Q: What does PBEsol give for Hf3ZrO8 in I-42m?
A: The volume per atom is 10.9 Å3/atom.

Task: estimate the PBE result for V2Ni in Fm-3m (at 6 GPa).
Answer: volume per atom 14.0 Å3/atom

Q: What does PET-OMAD-S+D3(BJ) (machine-learned potential) give for YSc5GaN7 in Cm (+0.8% biaxial strain in the (001) plane)?
A: The volume per atom is 11.2 Å3/atom.

Q: What does PET-OMAD-S (machine-learned potential) give for HfZrO4 in Cmmm?
A: The volume per atom is 12.5 Å3/atom.

Task: estimate the PBEsol result for bismuth scandate in R3m.
Answer: volume per atom 14.5 Å3/atom
In experiments on BiScO3 (C2), the volume is 13.73 Å³/atom (diffraction).

Q: What does PET-OMAD-S (machine-learned potential) give for MgZnO2 in Pmn2_1 (-1% biaxial strain in the (001) plane)?
A: The volume per atom is 11.7 Å3/atom.

Task: estimate the r2SCAN result for Sn3Si in P-6m2.
Answer: volume per atom 31.2 Å3/atom

Task: estimate the PET-OMat-S (machine-learned potential) result for CrVF6Cl2 in Fm-3m.
Answer: volume per atom 13.2 Å3/atom